Computed values

Q: What does GFN1-xTB (tight binding) give for γ-Si3N4 (ε_biax = -1.5% in the (111) plane)?
A: The volume is 8.8 A^3/atom.
When unstrained Si3N4 (P63/m) is measured, the volume is 10.39 Å³/atom (200 K, diffraction).

Q: What does HSE give for In2Al3As4Bi [I-4m2]?
A: The volume is 26.7 A^3/atom.

Q: What does GGA-PBEsol give for SrSnO3 [P4/mbm]?
A: The volume is 13.3 A^3/atom.
Experiment gives SrSnO3 (Pnma) a volume of 13.07 Å³/atom (diffraction).

Q: What does PET-OMat-S (machine-learned potential) give for MgSc2Co [P4/mmm]?
A: The volume is 19.6 A^3/atom.

Task: estimate the rev-vdW-DF2 result for AlBN2 [Pmm2] (external pressure of 2 GPa).
Answer: volume 10.3 A^3/atom

Task: estimate the GFN1-xTB (tight binding) result for SiGe7 [P-4m2] (-3% uniaxial strain along [001]).
Answer: volume 23.8 A^3/atom

Q: What does r²SCAN give for In5NAs3Sb [R3m]?
A: The volume is 27.0 A^3/atom.

Task: estimate the MS0 result for USb2O6 [P-3m1].
Answer: volume 13.2 A^3/atom
In experiments on USb2O6 (C2/m), the volume is 14.96 Å³/atom (diffraction).

Q: What does r²SCAN give for Au7Ni [I4/mmm]?
A: The volume is 16.7 A^3/atom.

Task: estimate the r²SCAN result for In3BP2As2 [Cmm2].
Answer: volume 22.8 A^3/atom

Task: estimate the GGA-PBEsol result for U2Zr [P6/mmm].
Answer: volume 19.7 A^3/atom

Q: What does GGA-PBEsol give for In8Al2AsPSb8 [C222]?
A: The volume is 31.9 A^3/atom.